DFT (PBEsol) run on scandium tantalate [P21, #4], under +4.5% shear between [100] and [010] (remark: doubtful) finished: hole effective mass (harmonic mean over directions) = 3.413 m_0
rev-vdW-DF2 run on As2SSe2 [C2/m, #12], pressure: 1 GPa finished: electron effective mass m* = 0.13 m_0
DFT (PBEsol) run on tantalum pentoxide [Cmmm, #65] finished: atomic volume = 14 Å3/atom; vs lab value: Ta2O5 (Pmmm): volume 12.73 Å³/atom (diffraction)
LMBJ run on gallium(III) sulfide [Cm, #8], uniaxial strain ∥ [001]: +0.8% finished: calculated direct band gap = 2.617 eV; vs lab value: unstrained Ga2S3 (Cc): band gap 2.8 eV
DFT-LDA run on Ga4NP2As [Pmm2, #25] finished: formation energy from the elements = -0.4 eV/atom
r2SCAN meta-GGA run on Cu3Mg [Pm-3m, #221], in the Cu3Ag lattice finished: ν_H = 0.315, polycrystalline longitudinal sound velocity = 5.012 km/s, transverse sound velocity v_t of the polycrystalline aggregate = 2.607 km/s, θ_D from the mean sound velocity = 369.6 K
r2SCAN meta-GGA run on Ru2NiGa2 [I4mm, #107] finished: ρ = 10.25 g/cc, avg. NN distance r_NN = 2.541 Å, unit-cell parameter a = 2.973 Å, unit-cell edge length c = 14.67 Å, mean radius of the first coordination shell around the gallium site = 2.667 Å
r2SCAN meta-GGA run on Ru2Co3PtAl6 [P4/mmm] finished: formation energy from the elements = -0.7 eV/atom
r2SCAN meta-GGA run on Na2TlInBr4 [Imma, #74] finished: atomic volume = 31 Å3/atom
r2SCAN meta-GGA run on Pb2MgZnS4 [Pm] finished: hole effective mass (harmonic mean over directions) = 0.885 m_0
r2SCAN meta-GGA run on Sr4Rh2Au2CN [I4/mmm, #139] finished: density of states N(E) averaged over approximately E_F ± 0.2 eV = 0.301 states/eV per atom, shear modulus (VRH average) = 35.05 GPa, E_Hill = 90.25 GPa, elastic stiffness coefficient c11 = 96.90 GPa, elastic stiffness coefficient c12 = 45.68 GPa, elastic stiffness coefficient c13 = 30.45 GPa
r2SCAN meta-GGA run on Mg2ZnAs2 [Ibam], -1.5% uniaxial strain along [001] finished: longest As–neighbour distance in the first coordination sphere = 3.006 Å, average lateral strain = 0.624 %
r2SCAN meta-GGA run on YbMn2Pb2 [I4/mmm, #139] (remark: not the ground state; doubtful: it relaxed to a cell whose proportions differ from the given one's by over 8%; 4f moments left out) finished: magnetization M = 1.6 μB/atom
TASK run on CuMoO4 [C2/c] finished: largest atomic spin magnetic moment = 0.649 μ_B
r2SCAN meta-GGA run on ordered Mg0.25Hg0.75S [R3m, #160], +4.5% biaxial strain parallel to (11-20) (remark: doubtful: the gap is so narrow that the bands may be crossed or inverted) finished: calculated bandgap energy = 0.1 eV
DFT (PBEsol) run on MnFe5Ga4 [P4/mmm, #123] finished: unit-cell parameter a = 2.845 Å, unit-cell edge length c = 14.33 Å, ρ = 8.779 g/cc, avg. NN distance r_NN = 2.461 Å, d_min(Fe–first shell) = 2.411 Å